Calculated properties

- tetragonal LaMnSi [P4/nmm], lattice fixed to that of LaMnGe: PBEsol net spin moment 0.58 μB/atom [measured: unstrained LaMnSi (PbFCl type, P4/nmm): saturation moment per atom = 0.08 μB]
- Cd4HgZnSe6 [P3m1]: HSE06 unit cell dimension a 4.294 Å, cell length c 21.12 Å, mass per unit volume 5.855 g cm⁻³, average nearest-neighbour interatomic distance 2.613 Å
- trigonal Li3TbBi2 [P-3m1]: PET-OMat-S (machine-learned potential) frequency of the lowest Γ-point optical mode (negative values denote imaginary frequencies) 64.83 1/cm
- tetragonal Ca4La4IrRu [I4/mmm], (001)-plane biaxial strain: +1%, cell clamped out of plane: PBEsol DOS near EF (about ±0.2 eV) 0.874 states/eV per atom, E(ε) − E(0) 2.016 meV/atom, mean in-plane stress σ∥ (positive = tensile) 0.992 GPa
- CsCl-type RuAl, +0.5% biaxial strain parallel to (110): r2SCAN ρ(300 K) 7.0 uOhm cm [measured: unstrained RuAl (Pm-3m): resistivity = 14.3 μΩ cm (polycrystal, 300 K, van der Pauw)]
- MgY2ScN [P4/mmm]: SCAN+rVV10 formation enthalpy -0.91 eV per atom
- cubic KRbAgRhF6 [F-43m]: LDA (remark: doubtful: it includes the strain energy of another functional's geometry) enthalpy of mixing ΔH_mix from the Fm-3m end members Rb2AgRhF6 and K2AgRhF6 0.462 meV/atom
- tetragonal Nb2Ge [P4/nmm]: PET-MAD-S 1.6 (machine-learned potential) (remark: doubtful: the cell is unstable against strain in DFT) C11 188.0 GPa, C12 197.0 GPa, C13 89.31 GPa, C33 371.1 GPa, C44 63.00 GPa
- monoclinic MgAgGaTe3 [Cm]: r2SCAN formation enthalpy -0.55 eV per atom
- ZrFe4Pd [F-43m]: rev-vdW-DF2 formation enthalpy -0.23 eV per atom
- tetragonal MoPt2Au [P4/mmm]: EAM (force field) Hill-averaged shear modulus GH 33.70 GPa, isotropic Young's modulus in the Voigt–Reuss–Hill (VRH) scheme 95.47 GPa, C11 229.3 GPa, C12 146.7 GPa, C13 187.8 GPa, C33 229.6 GPa
- hexagonal Hf2InN [P63/mmc]: revTPSS formation enthalpy -1.13 eV per atom
- orthorhombic GaAl2BP4 [Pmm2]: BEEF-vdW calculated minimum direct band gap 1.170 eV
- rhombohedral KCO3 [R-3c]: HSE06 bulk modulus 17 GPa
- tetragonal MnAu4 [I4/m], lattice fixed to that of TiAu4: r2SCAN DOS near EF (about ±0.2 eV) 0.287 states/eV per atom, spin polarisation near the Fermi level -6.08 %, highest spin moment of any atom 4.348 Bohr magnetons [measured: unstrained MnAu4 (I4/m): ordered moment = 4.15 μB (for Mn)]
- 2H-SiC [P63mc], +0.8% uniaxial strain along [1-100]: GFN1-xTB (tight binding) atomic volume 11.4 Å^3/atom [measured: unstrained SiC (P63mc): volume = 10.34 Å³/atom (diffraction)]
- tetragonal TaAu [P4/mmm]: SevenNet-l3i5 (machine-learned potential) frequency of the lowest Γ-point optical mode (negative values denote imaginary frequencies) 99.31 1/cm
- TiW2NbSi4 [Pmm2]: PET-OMat-S (machine-learned potential) formation enthalpy -0.22 eV per atom
- rhombohedral BaSrF2 [R-3m]: BLYP Debye temperature from elastic constants 215.6 K
- tetragonal Hf2GaSb3 [P-4m2], P = 6 GPa: HSE06 (remark: without LO-TO splitting) highest Γ-point phonon frequency 220 1/cm
- trigonal Al3PAs2 [P3m1]: B1WC calculated E_gap 2.35 eV
- chalcopyrite CdGeP2 [I-42d], +0.5% biaxial strain in the (001) plane: r2SCAN calculated minimum direct band gap 1.208 eV [measured: unstrained CdGeP2 (chalcopyrite, I-42d): band gap = 1.72 eV]
- monoclinic HfZrMo2N4 [P2/m]: PET-MAD-S 1.6 (machine-learned potential) bulk modulus 276 GPa
- ZnLa2N2 [I4/mmm], on the lattice of MgLa2N2: optB86b-vdW DOS near EF (about ±0.2 eV) 0.312 states/eV per atom